First-principles data

[SCAN] TiZrPb2O6 (P4/mmm, no. 123): calculated band gap = 2.1 eV
[HSE06@PBE] CaBaF2Cl2 (P4mm, no. 99), -1.6% strain applied along the [001] axis: calculated band gap = 6.6 eV
[PBEsol+SOC] CaCdMg2S4 (Cm, no. 8): calculated band gap = 2.4 eV
[AM05] Hf2TiSi6 (C222, no. 21): calculated band gap = 0.0 eV
[DFT-r2SCAN] VMo2WS8 (Imm2, no. 44), -2.4% isotropic strain within the (010) plane: calculated band gap = 0.0 eV
[PBE0] PbIBr (P4/nmm): calculated band gap = 2.9 eV
[DFT-HSE06] wurtzite AlP: calculated band gap = 2.7 eV; vs experiment: AlP (F-43m): band gap 2.45 eV (300 K, indirect)
[GW (G₀W₀@PBE)] BScN2 (P-4m2, no. 115): calculated band gap = 1.8 eV
[DFT-PBEsol] Mg2CdZnSe4 (P4/mmm), -1.5% biaxial strain in the (110) plane: calculated band gap = 0.0 eV
[HSE06@PBE] HfKCsF6 (P3m1, no. 156), (0001) biaxial strain, ε∥ = +2.4%, ε⊥ = 0: calculated band gap = 9.3 eV
[r2SCAN+rVV10] Sn2Mo2S7Se (Pm): calculated band gap = 0.0 eV
[WC] CaMg2N2 (P-3m1): calculated band gap = 2.1 eV; vs experiment: band gap 3.2 eV (trigonal P-3m1, powder, 300 K, diffuse reflectance)
[GW (G₀W₀@PBE)] BAlN2 (P-4m2, no. 115): calculated band gap = 4.5 eV
[PBE+D3(BJ)] GaInSeTe (R3m, no. 160), -1.2% isotropic strain within the (0001) plane: calculated band gap = 0.6 eV
[DFT-PBEsol] Zr5SiSn3 (P6_3/mcm, no. 193), in the Zr5CuSn3 lattice: calculated band gap = 0.0 eV
[AM05+U] Cs2Fe2Cl3I3 (Cm): calculated band gap = 2.2 eV
[HSE06@PBE] ordered Mg0.75Zn0.25O (P3m1, no. 156): calculated band gap = 4.0 eV
[B3PW91] NbAlTe4 (I222, no. 23), +4.5% [010]/[001] shear strain: calculated band gap = 1.4 eV
[GW (G₀W₀@PBE)] CsSbF6 (R-3, no. 148): calculated band gap = 9.6 eV
[HSE06@PBE] MgZn3S2Se2 (P3m1), at 8 GPa: calculated band gap = 3.3 eV
[DFT (LDA)] Co2NiSi6 (Cmmm): calculated band gap = 0.0 eV
[DFT-PBEsol] cubic HfPbO3, Pm-3m starting model: calculated band gap = 2.4 eV; vs experiment: HfPbO3 (perovskite, Pbam): band gap 3.4 eV (optical measurement)
[DFT (LDA)] TaCrS4 (P-6m2, no. 187): calculated band gap = 0.0 eV
[mBJ] GaInSc2O6 (Cm, no. 8): calculated band gap = 5.3 eV